formula	space group	case	theory	result	observed
BaBi2O6	P-31m	-	HSE06	a-axis lattice constant 5.577 Å; c-axis length 5.785 Å; density ρ 6.941 g/cm3; ⟨d_NN⟩ 2.168 Å; shortest interatomic distance 2.098 Å	a = 5.576, c = 5.789 Å (powder XRD)
ZrTaSi	I4/mmm	-	r2SCAN	a-axis lattice constant 3.844 Å; c-axis length 14.73 Å; density ρ 9.159 g/cm3; ⟨d_NN⟩ 2.751 Å; shortest interatomic distance 2.718 Å	-
Ba2CaLaTe4	P2/m	-	r2SCAN	a-axis lattice constant 8.200 Å; b-axis lattice constant 4.728 Å; c-axis length 8.324 Å; density ρ 5.254 g/cm3; ⟨d_NN⟩ 3.306 Å; β (conventional cell) 109.2 degrees	-
Zr3TeSe5	Cm	-	r2SCAN+rVV10	a-axis lattice constant 14.31 Å; b-axis lattice constant 3.824 Å; c-axis length 9.185 Å; density ρ 5.479 g/cm3; ⟨d_NN⟩ 2.701 Å; mean interatomic distance between tellurium and its 3 nearest neighbouring atoms 2.906 Å	-
Y2GeCl2	R-3m	-	HSE06+D3	a-axis lattice constant 4.065 Å; c-axis length 28.15 Å; density ρ 3.973 g/cm3; ⟨d_NN⟩ 2.819 Å; mean interlayer d-spacing 9.384 Å	-
TiNbSe	P4/nmm	-	r2SCAN+D3(BJ)	a-axis lattice constant 3.345 Å; c-axis length 9.806 Å; density ρ 6.652 g/cm3; ⟨d_NN⟩ 2.643 Å; mean interlayer d-spacing 9.806 Å	-
CaMg4Ag2	P42/mnm	-	r2SCAN	a-axis lattice constant 8.343 Å; c-axis length 4.564 Å; density ρ 3.691 g/cm3; ⟨d_NN⟩ 2.876 Å; shortest interatomic distance 2.810 Å	-
Mg3Cd3S2Te4	P1	Se on the Te site (site 3 of 4), 1 out of 12	r2SCAN	a-axis lattice constant 4.441 Å; b-axis lattice constant 8.851 Å; c-axis length 9.709 Å; mean dopant-site bond length (CN = 4) 2.649 Å; change in cell volume per atom -1.153 %	-
stibnite antimony sulfide	Pnma	Hf on the Sb site (3-fold site), 1 out of 16	r2SCAN+D3(BJ)	a-axis lattice constant 11.19 Å; b-axis lattice constant 3.919 Å; c-axis length 10.88 Å; mean dopant-site bond length (CN = 3) 2.593 Å; change in cell volume per atom -2.944 %	-
Si4Ge3Sn	Cmm2	B on the Si site (next to 1 Ge, 2 Si and 1 Sn), 1 out of 16	r2SCAN	a-axis lattice constant 7.903 Å; b-axis lattice constant 7.951 Å; c-axis length 5.624 Å; mean dopant-site bond length (CN = 4) 2.151 Å; change in cell volume per atom -2.723 %	-
HfZrN2	P-6m2	-	r2SCAN	a-axis lattice constant 3.160 Å; c-axis length 5.454 Å; density ρ 10.48 g/cm3; ⟨d_NN⟩ 2.269 Å; shortest interatomic distance 2.261 Å	-
MgCu2SiSTe3	Cm	-	r2SCAN	a-axis lattice constant 14.01 Å; b-axis lattice constant 16.85 Å; c-axis length 8.412 Å	-
YPt2B	P3212	Co substituting for Pt, 1 in 18	r2SCAN	a-axis lattice constant 5.313 Å; c-axis length 7.882 Å; mean dopant-site bond length (CN = 2) 1.929 Å; change in cell volume per atom -1.107 %	-
A15 Ti3Ir	-	Re on the Ti site, 1 out of 24	r2SCAN	a-axis lattice constant 4.987 Å; mean dopant-site bond length (CN = 14) 2.881 Å; change in cell volume per atom -0.517 %	-
Heusler Co2MnGa	-	Fe on the Co site, 1 out of 16	r2SCAN	a-axis lattice constant 5.702 Å; mean dopant-site bond length (CN = 8) 2.532 Å; change in cell volume per atom 1.320 %	-
VCo2Ga	Fm-3m	Ni on the Co site, 1 out of 16	PBEsol	a-axis lattice constant 5.688 Å; mean dopant-site bond length (CN = 8) 2.474 Å; change in cell volume per atom 0.202 %	-
TaCrGaC	P-6m2	W on the Ta site, 1 out of 8	r2SCAN	a-axis lattice constant 3.014 Å; c-axis length 13.15 Å; mean dopant-site bond length (CN = 3) 2.160 Å; change in cell volume per atom -0.565 %	-
HfRh2Ga	P4/mmm	-	r2SCAN	a-axis lattice constant 4.186 Å; c-axis length 3.499 Å	-
La3Co2In4	P3	-	PBEsol	a-axis lattice constant 7.855 Å; c-axis length 3.880 Å	-
TaW3Se7Te	P3m1	S on the Te site, 1 out of 4	r2SCAN+rVV10	a-axis lattice constant 3.340 Å; c-axis length 26.60 Å; mean dopant-site bond length (CN = 3) 2.455 Å; change in cell volume per atom -0.849 %	-
Ir2SnB2	I4/mmm	-	r2SCAN	a-axis lattice constant 3.283 Å; c-axis length 12.03 Å; density ρ 13.44 g/cm3; ⟨d_NN⟩ 2.298 Å; mean interatomic distance between tin and its 8 nearest neighbouring atoms 2.813 Å	-
C3N	Cmmm	-	rVV10	a-axis lattice constant 4.280 Å; b-axis lattice constant 7.401 Å	-
MoRh3Al2	P4/mmm	-	r2SCAN	a-axis lattice constant 2.868 Å; c-axis length 9.938 Å	-
Sc5CSe4	I4/m	-	r2SCAN	a-axis lattice constant 8.465 Å; c-axis length 5.311 Å	-